DFT results

Measurements on TaYO4 (C2/c) find a band gap of 5.0 eV (transmittance).
Task: estimate the GW (G0W0@PBE) result for TaYO₄ (space group P-4m2, #115).
Answer: calculated E_g (direct) 4.220 eV

When unstrained CdS (F-43m) is measured, the volume is 24.81 Å³/atom (diffraction).
Task: estimate the LDA result for hawleyite (CdS) (-0.5% biaxial strain in the (001) plane).
Answer: V/N 23.8 Å^3/atom

Q: What does GGA-PBE give for Sc2CoGa8 (space group P4/mmm)?
A: The V/N is 16.8 Å^3/atom.

Q: What does r²SCAN+rVV10 give for VBaO₂S (space group Pmm2, #25) (spins alternating (001) planes) (remark: doubtful: it includes the strain energy of another functional's geometry)?
A: The total energy referenced to the ferromagnetically initialised calculation is 10.80 meV per V atom.

Task: estimate the HSE06@PBE result for Ge₃N₄ (space group I-43d, #220) (-2.4% uniaxial strain along [110]).
Answer: calculated band gap 3.36 eV

Task: estimate the MACE-MPA-0+D3(BJ) (machine-learned potential) result for ordered Hf₀.₅Ti₀.₅O₂ (space group I4₁/amd, #141).
Answer: V/N 12.2 Å^3/atom

Q: What does vdW-DF2 give for ScAl₂N₃ (space group P3m1, #156) (+4.5% uniaxial strain along [1-100], other dimensions held)?
A: The conduction-band effective mass is 0.82 mₑ.

Task: estimate the GLLB-SC result for BaFCl (space group P4/nmm, #129) (-1.5% biaxial strain in the (100) plane).
Answer: directionally averaged hole effective mass (harmonic mean) 1.816 mₑ

Q: What does GGA-PBEsol give for Zn₂MnLa (space group P4/mmm, #123) (-1.5% biaxial strain in the (001) plane)?
A: The calculated band gap is 0.00 eV.

Task: estimate the LDA result for Ag2Ga2SSe3 (space group P3m1).
Answer: DOS within ~0.2 eV of E_F 0.308 states/eV per atom

Q: What does PET-OMAD-S (machine-learned potential) give for MgCaTe₄ (space group P2₁/c, #14)?
A: The formation energy is -0.77 eV per atom.

Task: estimate the PW91 result for Co₂IrSi₆ (space group Immm, #71).
Answer: calculated band gap 0.00 eV

Q: What does r²SCAN+D3(BJ) give for RuO₄ (space group C2/c, #15)?
A: The V/N is 14.6 Å^3/atom.

Q: What does HSEsol give for Ga₂AlIn₃P₃As₃ (space group P31m, #157) (P31m order with 67% unlike pairs)?
A: The calculated band gap is 0.72 eV.

Experimentally, unstrained SiO2 (P42/mnm) has an optical gap of 8.75 eV (single crystal, 290 K, optical absorption threshold).
Task: estimate the GGA-PBE result for SiO₂ (space group I4/mmm, #139) (+1.5% biaxial strain in the (001) plane, other dimensions held).
Answer: calculated E_g (direct) 5.147 eV

Task: estimate the GGA-PBEsol result for ordered Hf₀.₂₅Zr₀.₇₅O₂ (space group P-4m2, #115) (-2% uniaxial strain along [110]).
Answer: strain energy 6.216 meV atom⁻¹ and uniaxial stress σ (positive in tension) -8.843 GPa